Calculated properties

compound  symmetry  case  expt.  method  lattice thermal conductivity along the a axis [W/m-K]  lattice thermal conductivity along the b axis [W/m-K]  lattice thermal conductivity along the c axis [W/m-K]
trigonal Ca2NiMnO6  P312, no. 149  at T = 300 K  -  r²SCAN+U  6.8  6.8  36
Y2Si2O7  Pnma  at 300 K  Y2Si2O7 (C2/m): thermal conductivity = 5.4 W/(m K) (295 K)  DFT (r2SCAN)  5.0  6.5  6.0